Calculated properties

rock-salt gallium phosphide / HISS / theoretical band gap 0.0 eV; vs experimental value: GaP (phase not stated): band gap = 2.26 eV (indirect, approximate)
niobium gallium carbide MAX phase, (0001) biaxial strain, ε = -1.5% / MACE-MPA-0 (machine-learned potential) / volume 15 Å³ per atom
orthorhombic ZnPI (Cmcm) / HSE06+D3(BJ) (remark: without LO-TO splitting) / highest zone-center phonon 471 cm⁻¹
rhombohedral Ba3SiS4O (R3m) / r2SCAN / lowest optical phonon at the zone centre (negative if imaginary) 30.58 cm⁻¹
CsIrSe2 (P63/mmc), on the lattice of CsIrS2 / B3LYP / theoretical band gap 2.4 eV
hexagonal ScInS2 (P63/mmc) / MACE-MPA-0 (machine-learned potential) / volume 23 Å³ per atom
FrPtF6 (R-3m), +2% biaxial strain in the (0001) plane, other dimensions held / HSE03 / lowest optical phonon at the zone centre (negative if imaginary) 31.72 cm⁻¹
PbSiO4 (C2221) / LDA / theoretical band gap 1.3 eV
monoclinic K3CuAg2C6 (C2/m) / PBEsol (remark: doubtful: it relaxed to a cell whose proportions differ from the given one's by over 8%) / formation energy 0.4 eV per atom
zinc-blende indium antimonide / SCAN / volume 34 Å³ per atom; vs experimental value: volume = 33.85 Å³/atom (diffraction)
Y2Ni2GeSi (P-6m2) / PET-OMat-S (machine-learned potential) / shear modulus (Hill average) 28.20 GPa / Young's modulus (Hill average) 76.15 GPa / elastic constant C11 171.8 GPa / elastic constant C12 90.06 GPa / elastic constant C13 89.06 GPa / elastic constant C33 73.09 GPa
orthorhombic FePd2Pt (Fmmm) / vdW-DF-cx / density of states within about 0.4 eV of the Fermi level 1.027 states/eV per atom / spin polarisation near the Fermi level -29.71 % / largest spin moment on one atom 3.195 μB
rhombohedral CaMgSe2 (R-3m) / EV93 / theoretical smallest direct gap 3.259 eV
hexagonal Ca2InCuP2 (P-6m2) / r2SCAN / lowest optical phonon at the zone centre (negative if imaginary) -168.5 cm⁻¹
rhombohedral gallium oxide (R3m) / PBEsol+D3(BJ) / theoretical band gap 2.0 eV; vs experimental value: Ga2O3 (C2/m): band gap = 4.9 eV (direct)
orthorhombic Rb2TlSbO4 (Imm2), keeping the Rb2TlPO4 lattice / HSE06 / theoretical smallest direct gap 4.052 eV
tetragonal CdSnSe2 (P4/mmm) / PBEsol (remark: without LO-TO splitting) / highest zone-center phonon 128 cm⁻¹
trigonal MgCd2S3 (P-3m1), (0001) biaxial strain, ε = +3% / r2SCAN (remark: without LO-TO splitting) / highest zone-center phonon 303 cm⁻¹
monoclinic Mg2Hg4Se5S (Cm) / PET-OMAD-S (machine-learned potential) / shear modulus (Hill average) 12.85 GPa / Young's modulus (Hill average) 35.48 GPa / highest zone-centre vibration of the computed cell 331.9 cm⁻¹ / energy of mixing from MgHg2S3 and MgHg2Se3 in the Cmc21 structure -4.213 meV/atom / Poisson's ratio (Hill average) 0.381 / longitudinal speed of sound in a polycrystal 3.202 km/s
ZrRuNiAl (F-43m) / PBEsol / density 7.907 g/cm³ / mean distance to the nearest neighbour 2.666 Å / lattice constant a 6.158 Å / mean distance from the Zr site to its 8 nearest neighbours 2.666 Å
rhombohedral MgTiSe3 (R-3) / PBEsol+SOC / volume 22 Å³ per atom
tetragonal AgGa2AsSe2 (I-4m2) / HSE06 / volume 24 Å³ per atom
Sc2CoIn (P4/mmm), -0.5% biaxial strain in the (100) plane / PET-OMat-S (machine-learned potential) / volume 19 Å³ per atom
NaAgCdSiO4 (I-4) / SevenNet-l3i5 (machine-learned potential) / shear modulus (Hill average) 23.22 GPa / Young's modulus (Hill average) 63.80 GPa / elastic constant C11 111.1 GPa / elastic constant C12 84.34 GPa / elastic constant C13 64.90 GPa / elastic constant C33 111.6 GPa
tetragonal Mg4Cu4As3P (I4mm) / MACE-MPA-0 (machine-learned potential) / volume 16 Å³ per atom
BaZrAs2O8 (C2/m) / SevenNet-0 (machine-learned potential) / volume 17 Å³ per atom
monoclinic InNiO2 (C2/m) / r2SCAN / magnetic moment 0.3 μB per atom
tetragonal RbKNa2S2 (P4mm) / r2SCAN / highest zone-centre vibration of the computed cell 238.4 cm⁻¹
rhombohedral chromium(III) selenide (R-3c) / PET-OMat-S (machine-learned potential) / formation energy -0.5 eV per atom; vs experimental value: Cr2Se3 (γ): formation enthalpy = -246.7 kJ/mol (298 K)
tetragonal IrNiSb (P4/nmm) / PET-OMat-S (machine-learned potential) / formation energy 0.0 eV per atom
tetragonal Ir2CdAl (P4/mmm), keeping the Ir2ZnAl lattice / HSE06 (remark: without LO-TO splitting) / highest zone-center phonon 414 cm⁻¹
tetragonal Ti2Ta5Mo (I4/mmm) / HSE06 (remark: without LO-TO splitting) / highest zone-center phonon 243 cm⁻¹